{"formula": "trigonal Sr3AuIn3Ge2", "sg": "P31m", "case": "neutral In_{Ge} center, 27-atom supercell, elemental reference states", "xc": "HSE06", "remark": "doubtful: it includes the strain energy of another functional's geometry", "defect formation enthalpy ΔHf [eV]": 0.73}
{"formula": "trigonal Mn2Ga2S5", "sg": "P-3m1", "case": "neutral H_{i} center, 36-atom supercell, elemental reference states", "xc": "SevenNet-0 (machine-learned potential)", "remark": "not the ground state; doubtful: it includes the strain energy of another functional's geometry", "defect formation enthalpy ΔHf [eV]": 1.17}
{"formula": "tetragonal TaCo5Al4", "sg": "P4/mmm", "xc": "r2SCAN", "DOS near EF (about ±0.2 eV) [states/eV per atom]": 0.348}
{"formula": "rhombohedral CdGaSbSe", "sg": "R3m", "xc": "PET-OMAD-S (machine-learned potential)", "remark": "without LO-TO splitting", "highest-frequency Γ mode without LO–TO splitting [cm⁻¹]": 221}
{"formula": "orthorhombic V5PtC2", "sg": "Immm", "xc": "r2SCAN+rVV10", "V/N [Å³ per atom]": 11.3}
{"formula": "tetragonal CaBiO2I", "sg": "I4mm", "case": "(100) surface, slab thickness = 9.9 Å", "xc": "MACE-MPA-0 (machine-learned potential)", "γ_surf [J m-2]": 0.64}
{"formula": "orthorhombic Ru2PtCuAl2", "sg": "Cmmm", "case": "(100) surface, slab thickness = 8.3 Å", "xc": "LDA", "remark": "doubtful: it includes the strain energy of another functional's geometry", "γ_surf [J m-2]": 2.51}
{"formula": "tetragonal Mn5Fe2Ni3", "sg": "P4/mmm", "case": "(110) surface, slab thickness = 8.1 Å", "xc": "PET-OMat-S (machine-learned potential)", "γ_surf [J m-2]": 1.98}
{"formula": "monoclinic Ba2AgCu", "sg": "P2_1/m", "case": "(010) surface, slab thickness = 9.3 Å", "xc": "PET-OMAD-S (machine-learned potential)", "γ_surf [J m-2]": 0.43}
{"formula": "tetragonal BaVNiAs2", "sg": "I-4m2", "xc": "r2SCAN", "DOS near EF (about ±0.4 eV) [states/eV per atom]": 0.501, "spin polarization ratio near the Fermi energy [%]": 41.72, "max. atomic spin moment ms [μB]": 1.564}
{"formula": "MgAgCl3", "sg": "R-3", "case": "(11-20) surface, 13.0 Å film", "xc": "HSE06", "calculated energy band gap [eV]": 4.37}
{"formula": "perovskite LuGaO3", "sg": "Pnma", "case": "(100) surface, slab thickness = 11.0 Å", "xc": "HSE06", "γ_surf [J m-2]": 1.36}
{"formula": "monoclinic Ti2NiAs", "sg": "P2_1/m", "case": "(100) surface, slab thickness = 9.3 Å", "xc": "SCAN+rVV10", "work function [eV]": 4.24}
{"formula": "TiPtAu", "sg": "I4mm", "case": "(110) surface, 9.4 Å film", "xc": "LDA", "calculated energy band gap [eV]": 0.00}
{"formula": "wurtzite InAs", "sg": "P63mc", "case": "Cr substituting for In, 1 in 18", "xc": "HISS", "remark": "doubtful", "calculated largest Eg near the Fermi energy [eV]": 0.595, "calculated HOMO-LUMO energy gap ΔEHL [eV]": 0.595, "experiment": "InAs (wurtzite, P63mc): band gap 0.48 eV (nanostructure, 10 K, polarized photocurrent spectroscopy)"}
{"formula": "monoclinic Fe2Co3Ga", "sg": "P2/m", "xc": "r2SCAN", "DOS near EF (about ±0.4 eV) [states/eV per atom]": 0.333, "spin polarization ratio near the Fermi energy [%]": 1.60, "max. atomic spin moment ms [μB]": 2.971}